ScFe2CoC [P4/mmm]; rVV10 (remark: doubtful: the result may owe much to the strain of another method's geometry); total magnetic moment per atom: 0.4 Bohr magnetons per atom
MgLa3Fe [Pm-3m]; rSCAN; volume: 30 Å^3/atom
Ca2PdIr3Ge2P2 [C2]; HSE06; calculated band gap: 0.0 eV
ZrSn2S2Se4 [Cm], at 1 GPa; r2SCAN+rVV10; calculated band gap: 0.6 eV
SrCa2PbTe4 [P2/m]; WC; formation enthalpy: -1.4 eV per atom
Cl [Cmce], +2.25% uniaxial strain along [100], other dimensions held; rev-vdW-DF2; direction-averaged hole mass mh (harmonic mean): 3.533 m_0; strain energy per atom: 0.343 meV atom⁻¹; uniaxial stress (+ tensile, − compressive): 0.351 GPa
ordered ZnSe0.2Te0.8 [I-4]; PBEsol; C13: 42.46 GPa; C33: 74.22 GPa; C44: 33.64 GPa; Poisson's ratio (Hill): 0.297; speed of sound (longitudinal, polycrystalline): 3.902 km s⁻¹; shear sound speed (polycrystalline): 2.096 km s⁻¹
B2 NiGa [Pm-3m]; PBEsol; volume: 12 Å^3/atom; vs observed: volume = 12.09 Å³/atom (diffraction)
Zr3O [P6322], at 20 GPa; PBEsol; volume: 16 Å^3/atom; vs observed: Zr3O (R-3c) at ambient pressure: volume = 17.83 Å³/atom (diffraction)
PbSnSe2 [Amm2], +2% uniaxial strain along [010]; rev-vdW-DF2; calculated minimum direct band gap: 0.523 eV
CoAg4Cu3 [P3m1], -1.5% biaxial strain in the (10-10) plane; EAM (force field); strain energy per atom: 3.382 meV atom⁻¹; mean in-plane stress (negative in compression): -2.481 GPa
PdNi5Te6Se2 [R3m]; r2SCAN; volume: 21 Å^3/atom